DFT results

[GGA-PBEsol] monoclinic Zr4CN3 [#12]: formation energy = -1.74 eV per atom
[GGA-PBEsol] cubic Ba2Si [#225] (remark: doubtful: it includes the strain energy of another functional's geometry): formation energy = -0.27 eV per atom [experimental value: Ba2Si (Pnma): formation enthalpy = -107 kJ/mol (powder, Knudsen effusion vapour pressures)]
[MACE-MPA-0+D3(BJ) (machine-learned potential)] tetragonal ScSi2NbO8 [#119]: formation energy = -3.05 eV per atom
[GGA-PBEsol] monoclinic ordered Hf0.5Zr0.5S2 [#10], two-dimensional (2D) nanosheet, layer count 1 (remark: doubtful: it includes the strain energy of another functional's geometry): formation energy = -1.59 eV per atom
[optB88-vdW] rhombohedral Ba2LaRuO6 [#148]: formation energy = -2.79 eV per atom
[PET-OMat-S (machine-learned potential)] cubic ordered GaSb0.25P0.75 [#215]: formation energy = -0.29 eV per atom
[r²SCAN] B20 PtGa: formation energy = -0.68 eV per atom [experimental value: formation enthalpy = -115 kJ/mol (give or take 0.024, by direct synthesis calorimetry)]
[RPBE+D3] rhombohedral ordered InSe0.5S0.5 [#160], two-dimensional (2D) nanosheet, layer count 1 (remark: doubtful: it includes the strain energy of another functional's geometry): formation energy = -0.54 eV per atom
[GGA-PBE] orthorhombic Zr2Ti2NbN5 [#71] (remark: doubtful: it includes the strain energy of another functional's geometry): formation energy = -1.56 eV per atom
[GGA-PBE] orthorhombic VSn3O8 [#71]: formation energy = -1.79 eV per atom
[GGA-PBEsol] orthorhombic FeCo2Pt [#47]: formation energy = -0.03 eV per atom
[SevenNet-0 (machine-learned potential)] RuNiSi2 [Pmn21]: formation energy = -0.60 eV per atom